formula	symmetry	method	theoretical energy gap [eV]	experiment
KClO3	Pnma, no. 62	DFT-HSE06	7.33	KClO3 (P21/m): band gap 8.0 eV (reflection and photoemission yield spectra)
Ra2PdZrO6	R-3m, no. 166	DFT-HSE06	3.05	-